| formula | symmetry | case | method | remark | result | experimental value |
|---|---|---|---|---|---|---|
| CoAgRu5 | R3m | - | PBEsol | - | theoretical density 11.84 g cm⁻³; mean nearest-neighbor separation 2.592 angstrom; a-axis lattice constant 2.667 angstrom; c lattice constant 45.92 angstrom; mean distance d_avg of the 12 nearest atoms from the Ru site 2.662 angstrom | - |
| Sc3Fe2Cu | P4/mmm | - | PBEsol | - | theoretical density 5.640 g cm⁻³; mean nearest-neighbor separation 2.660 angstrom; a-axis lattice constant 3.108 angstrom; average distance from the Sc site to its first coordination shell 2.853 angstrom | - |
| YSc4Ir5 | P4/mmm | +2.4% (001) biaxial strain | r²SCAN | - | theoretical density 11.56 g cm⁻³; mean nearest-neighbor separation 2.816 angstrom | - |
| Ta3Nb4Fe | P4/mmm | ferromagnetic (100) planes stacked antiferromagnetically | PBEsol | doubtful: differences from other cells or methods may come from unequal k-meshes, smearings or other settings | theoretical density 12.11 g cm⁻³; mean nearest-neighbor separation 2.763 angstrom | - |
| KIrS2 | P-3m1 | - | HSE06 | - | theoretical density 6.063 g cm⁻³; mean nearest-neighbor separation 2.590 angstrom; a-axis lattice constant 3.672 angstrom; c lattice constant 6.930 angstrom; mean distance d_avg of the 8 nearest atoms from the K site 3.232 angstrom | - |
| Sr2NiWO6 | I4/m | - | r²SCAN | - | theoretical density 6.948 g cm⁻³; mean nearest-neighbor separation 2.073 angstrom; a-axis lattice constant 5.556 angstrom; c lattice constant 7.956 angstrom; mean distance d_avg of the 4 nearest atoms from the Ni site 2.043 angstrom | a = 5.56, c = 7.917 Å (300 K, neutron powder diffraction); Sr2NiWO6 (tetragonal double perovskite, I4/m): density = 6.97 g/cm³ (powder, nanostructure, 292 K, X-ray density, nanocrystalline, 49 nm crystallites, XRD Rietveld refinement) |
| C24H15F6O8BiS8 | P-1 | - | HSE06+D3 | - | theoretical density 2.339 g cm⁻³; mean nearest-neighbor separation 1.354 angstrom; a-axis lattice constant 7.435 angstrom; unit cell dimension b 10.40 angstrom; c lattice constant 10.46 angstrom; mean distance d_avg of the 6 nearest atoms from the Bi site 2.269 angstrom | - |
| HfSnMgN | Cmcm | - | r2SCAN+rVV10 | - | theoretical density 6.720 g cm⁻³; mean nearest-neighbor separation 2.316 angstrom; a-axis lattice constant 3.277 angstrom; unit cell dimension b 21.53 angstrom; c lattice constant 4.701 angstrom; mean distance d_avg of the 2 nearest atoms from the Mg site 2.793 angstrom | - |
| CoNiSn | F-43m | - | PBEsol | not the ground state | theoretical density 8.546 g cm⁻³; mean nearest-neighbor separation 2.461 angstrom; a-axis lattice constant 5.684 angstrom; mean distance d_avg of the 4 nearest atoms from the Co site 2.461 angstrom | - |
| Mn2NbVO8 | P2/m | - | PBEsol | - | theoretical density 5.328 g cm⁻³; mean nearest-neighbor separation 1.916 angstrom; a-axis lattice constant 4.534 angstrom; unit cell dimension b 2.890 angstrom; c lattice constant 9.081 angstrom; lattice angle β of the conventional cell 90.82 deg | - |
| PtCuGaCd | F-43m | - | r²SCAN | - | theoretical density 11.90 g cm⁻³; mean nearest-neighbor separation 2.713 angstrom; a-axis lattice constant 6.266 angstrom; mean distance d_avg of the 8 nearest atoms from the Cd site 2.713 angstrom | - |
| MoSn3S2Se6 | P3m1 | - | r2SCAN+rVV10 | - | theoretical density 5.677 g cm⁻³; mean nearest-neighbor separation 2.627 angstrom; a-axis lattice constant 3.695 angstrom; c lattice constant 24.49 angstrom; mean distance d_avg of the 6 nearest atoms from the Mo site 2.556 angstrom | - |
| CoPt2Ni6 | C2/m | - | PBEsol | - | theoretical density 12.81 g cm⁻³; mean nearest-neighbor separation 2.475 angstrom; a-axis lattice constant 10.76 angstrom; unit cell dimension b 3.567 angstrom; c lattice constant 5.714 angstrom; lattice angle β of the conventional cell 108.7 deg | - |
| NiPdAu2In | P3m1 | - | PBEsol | - | theoretical density 12.91 g cm⁻³; mean nearest-neighbor separation 2.635 angstrom; a-axis lattice constant 4.221 angstrom; c lattice constant 5.619 angstrom; mean distance d_avg of the 6 nearest atoms from the Ni site 2.554 angstrom | - |
| Rb2AgLaCl6 | Fm-3m | +0.75% (110) biaxial strain | r²SCAN | - | theoretical density 3.218 g cm⁻³; mean nearest-neighbor separation 2.927 angstrom; d_min(Ag–first shell) 2.690 angstrom; maximum distance from Ag to its first-shell neighbors 2.729 angstrom; perpendicular strain ε⊥ along the (110) normal -0.951 % | - |
| Au2CdZn | P4/mmm | initial space group P4/mmm | r²SCAN | - | theoretical density 13.77 g cm⁻³; mean nearest-neighbor separation 2.767 angstrom; closest interatomic contact involving gold 2.705 angstrom | - |
| PbSrNBr | R3m | - | r2SCAN+rVV10 | - | theoretical density 6.707 g cm⁻³; mean nearest-neighbor separation 2.691 angstrom; a-axis lattice constant 3.798 angstrom; c lattice constant 23.11 angstrom; mean distance d_avg of the 6 nearest atoms from the N site 2.583 angstrom | - |
| Ba3ScCa2O9 | P-3m1 | - | r²SCAN | - | theoretical density 4.620 g cm⁻³; mean nearest-neighbor separation 2.309 angstrom; a-axis lattice constant 6.107 angstrom; c lattice constant 7.579 angstrom; mean distance d_avg of the 6 nearest atoms from the Ca site 2.227 angstrom | - |
| NaMnVF6 | P312 | - | r²SCAN | - | theoretical density 3.417 g cm⁻³; mean nearest-neighbor separation 2.011 angstrom; a-axis lattice constant 5.398 angstrom; c lattice constant 4.677 angstrom; mean distance d_avg of the 6 nearest atoms from the Na site 2.316 angstrom | - |
| NiCu | Pm-3m | - | r²SCAN | - | theoretical density 9.298 g cm⁻³; mean nearest-neighbor separation 2.420 angstrom; a-axis lattice constant 2.795 angstrom; mean distance d_avg of the 8 nearest atoms from the Ni site 2.420 angstrom | - |
| NaIrF6 | R-3m | - | r²SCAN | - | theoretical density 5.168 g cm⁻³; mean nearest-neighbor separation 1.993 angstrom; a-axis lattice constant 7.233 angstrom; c lattice constant 7.002 angstrom; mean distance d_avg of the 12 nearest atoms from the Na site 2.737 angstrom | - |
| CoPtCuAl6 | P4mm | - | r²SCAN | - | theoretical density 5.524 g cm⁻³; mean nearest-neighbor separation 2.481 angstrom; a-axis lattice constant 4.171 angstrom; c lattice constant 8.286 angstrom; mean distance d_avg of the 10 nearest atoms from the Co site 2.509 angstrom | - |
| LaAu2ZnPb | P4/nmm | - | r²SCAN | - | theoretical density 11.26 g cm⁻³; mean nearest-neighbor separation 2.801 angstrom; a-axis lattice constant 4.913 angstrom; c lattice constant 9.837 angstrom; mean distance d_avg of the 5 nearest atoms from the Pb site 2.881 angstrom | - |
| CoCu3 | I4/mmm | - | PBEsol | - | theoretical density 9.315 g cm⁻³; mean nearest-neighbor separation 2.494 angstrom; a-axis lattice constant 3.578 angstrom; c lattice constant 6.951 angstrom; mean distance d_avg of the 12 nearest atoms from the Cu site 2.506 angstrom | - |